Calculated properties

Formula  Symmetry  System  Method  Remark  Result  measured
MgAg4Al2  R-3m  -  HSE06  -  calculated band gap 0.00 eV  -
Mg2SiO4  Fd-3m  Hf-for-Mg substitution, on 1 of 8 sublattice sites  HSE06  -  lattice constant a 8.211 Å; mean distance from the doped site to its 6 nearest neighbours 2.176 Å; change in volume per atom 5.694 %  -
Ca3Mg6SbP2As3  P31m  -  PBEsol  -  energy of formation -0.91 eV per atom  -
Ni6SnTeSe  I4mm  (100) surface plane, film thickness 7.4 Å  HSE06  -  calculated band gap 0.00 eV  -
Mg4W3TeO16  C2  -  r2SCAN  doubtful  hole mass (harmonic mean over directions) 4.701 m_e  -
TiSn3S4Se4  Pm  neutral S interstitial, 24-atom cell, from the pure elements  r²SCAN+D3(BJ)-ATM+SOC  doubtful: it includes the strain energy of another functional's geometry  defect formation energy 0.76 eV  -
tetragonal CaSi2  -  Hf-for-Ca substitution, on 1 of 10 sublattice sites  PBEsol  -  substitution energy 0.97 eV  -
L10 CoPt  P4/mmm  W substituting for Pt, 1 in 16  PBEsol  -  density of states within about 0.4 eV of the Fermi level 1.184 states/eV per atom; spin polarisation near the Fermi level -49.82 %; net spin moment of the cell 31.03 μB; largest spin moment on one atom 1.800 μB  -
Sr3NiIrO6  R-3c  -  HSEsol  -  calculated widest gap near the Fermi level 1.366 eV; calculated gap between filled and empty levels 1.323 eV; largest spin moment on one atom 1.717 μB  ordered moment 1.5 μB (rhombohedral chain structure (K4CdCl6-type), for Ni, 2 K, neutron powder diffraction)
ordered InTe0.375Se0.375S0.25  -  2D form  r2SCAN  -  mean distance to the nearest neighbour 2.647 Å; height between the outermost atoms 5.798 Å; lattice constant a 8.224 Å; lattice constant b 14.18 Å; mean distance from Se to its 3 nearest neighbours 2.659 Å; mean distance from Te to its 3 nearest neighbours 2.829 Å  -
BaMg2AuAg  I4mm  (100) surface plane, film thickness 4.5 Å  mBEEF  -  work function 2.96 eV  -
Li4V4Os4SnPb3  P-43m  -  PET-MAD-S 1.6+D3(BJ) (machine-learned potential)  -  transverse speed of sound in a polycrystal 0.986 km/s; elastic Debye temperature 135.4 K  -